KMgP (P4/nmm, No. 129)
functional: r2SCANh
ΔEf: -0.8 eV/atom

TlNiCl3 (Pm-3m, No. 221)
functional: PBE0
ΔEf: -1.1 eV/atom

Rb3K7Cd3O8 (Cm)
functional: r2SCAN
ΔEf: -1.2 eV/atom

Nb3N5 (Pnma, No. 62)
functional: r2SCAN
ΔEf: -0.9 eV/atom

DyPt3B2 (P6/mmm, No. 191)
functional: PBE
ΔEf: -0.6 eV/atom

Ti2MnCo (Fm-3m, No. 225), no spin
functional: r2SCAN
ΔEf: -0.3 eV/atom

HgCr2Se4 (P6_3mc, No. 186)
functional: r2SCAN
ΔEf: -0.6 eV/atom

Pd5GeP (P4/mmm)
functional: r2SCAN
ΔEf: -0.5 eV/atom

LaMg3Sb3 (P6_3/mmc, No. 194)
functional: r2SCAN+rVV10
ΔEf: -0.8 eV/atom

melanothallite (Cu2OCl2)
functional: r2SCAN+rVV10
ΔEf: -0.8 eV/atom
lab value: formation enthalpy = -384.6 kJ/mol (298 K)

NaCa2Fe2O5 (P-1)
functional: r2SCAN+U
ΔEf: -2.3 eV/atom

CoRh2Se4 (C2/m, No. 12)
functional: r2SCAN+rVV10
ΔEf: -0.4 eV/atom

YAlF6 (Fm-3m, No. 225)
functional: r2SCAN
ΔEf: -4.1 eV/atom

CsBaCrF6 (F-43m, No. 216)
functional: r2SCAN+U
ΔEf: -3.5 eV/atom

Mg4CdPbBi2 (R3m, No. 160)
functional: r2SCAN
ΔEf: -0.2 eV/atom

BiInSe2 (P-3m1, No. 164)
functional: r2SCAN+rVV10
ΔEf: -0.4 eV/atom

MgTi3O5 (Cm, No. 8)
functional: r2SCAN
ΔEf: -3.0 eV/atom

HfOsGe (Pnma)
functional: r2SCAN
ΔEf: -0.6 eV/atom

YCrB4 (Pbam), no spin
functional: r2SCAN
ΔEf: -0.7 eV/atom

half-Heusler TiRhSb (F-43m)
functional: r2SCAN+rVV10
ΔEf: -0.9 eV/atom

Sc4NiPt6Ga6 (Im-3m, No. 229)
functional: r2SCAN
ΔEf: -1.0 eV/atom

LiB (P6/mmm, No. 191)
functional: r2SCAN+rVV10
ΔEf: -0.1 eV/atom

Li2ZnH4 (Fd-3m, No. 227)
functional: PBE
ΔEf: -0.2 eV/atom

Rb2Co2O5 (Fdd2, No. 43)
functional: r2SCAN+U
ΔEf: -1.2 eV/atom

Ni(SH)2 (R-3, No. 148)
functional: r2SCAN
ΔEf: -0.2 eV/atom

Li2SrMgF6 (R3, No. 146)
functional: HSE06
ΔEf: -3.5 eV/atom

SnS (Ama2, No. 40)
functional: r2SCAN+rVV10
ΔEf: -0.5 eV/atom
lab value: SnS (Pnma): formation enthalpy = -24.3 kcal/mol (298 K)

BaLa3Cr3TiO12 (Pmmm, No. 47)
functional: r2SCAN+U
ΔEf: -3.2 eV/atom

Mg5Ir2Pt (P4/nmm, No. 129)
functional: r2SCAN
ΔEf: -0.5 eV/atom

TbRhIn5 (P4/mmm)
functional: r2SCAN
ΔEf: -0.6 eV/atom

Mn3Co3BP2 (P-62m, No. 189)
functional: r2SCAN
ΔEf: -0.5 eV/atom

MnFeB (Fmmm, No. 69)
functional: r2SCAN
ΔEf: -0.2 eV/atom